First-principles data

We ran WC on RbKCa2F6 (Fm-3m) (+3% uniaxial strain along [001]) and found that its average volume per atom is 18 A^3/atom.
We ran r2SCAN on AlScLu₂O₆ (I4/m) and found that its average volume per atom is 11 A^3/atom.
When NiCoPt₂Si₄ (Pm) (at 12 GPa) is calculated with PBE, the average volume per atom is 13 A^3/atom.
When PHF₂ (P2₁2₁2₁) (under biaxial strain of -2% in the (001) plane) is calculated with PET-MAD-S 1.6+D3(BJ) (machine-learned potential), the average volume per atom is 13 A^3/atom.
When CdCl₂ (R3̄m) (under biaxial strain of +3% in the (0001) plane) is calculated with PBE+D3, the average volume per atom is 26 A^3/atom. Experimentally, unstrained CdCl2 (R-3m) has a volume of 24.94 Å³/atom (diffraction).
When AsNbO4 (P-1) is calculated with r2SCAN, the average volume per atom is 14 A^3/atom.
We ran PET-MAD-S 1.6 (machine-learned potential) on hexagonal InNi₂ (at 2 GPa) and found that its average volume per atom is 13 A^3/atom. As measured, InNi2 (P63/mmc) at ambient pressure has a volume of 13.56 Å³/atom (diffraction).
When Sc4Y3N7 (C2/m) is calculated with PBEsol, the average volume per atom is 13 A^3/atom.
When MnS₂ (Pnnm) is calculated with PBE, the average volume per atom is 14 A^3/atom. In experiments on MnS2 (Pa-3), the volume is 18.76 Å³/atom (diffraction).
We ran r2SCAN on InCuC₂O₆ (R3̄) and found that its average volume per atom is 10 A^3/atom.
When CuCdO₂ (R3m) is calculated with SevenNet-l3i5 (machine-learned potential), the average volume per atom is 14 A^3/atom.
When Hf₂PbBaO₆ (P4/mmm) is calculated with PBEsol, the average volume per atom is 14 A^3/atom.
When In2GaP2As (I-4m2) is calculated with r2SCAN, the average volume per atom is 25 A^3/atom.
When In₅Sb₃As₂ (I4̄m2) (under biaxial strain of -2.25% in the (001) plane) is calculated with PBE, the average volume per atom is 33 A^3/atom.
When Sb₄O₅S₅ (P1̄) is calculated with PBE, the average volume per atom is 24 A^3/atom.
We ran PBE on Ga₈As₅Sb₃ (Cm) (uniaxial strain ε = +1% along [001]) and found that its average volume per atom is 26 A^3/atom.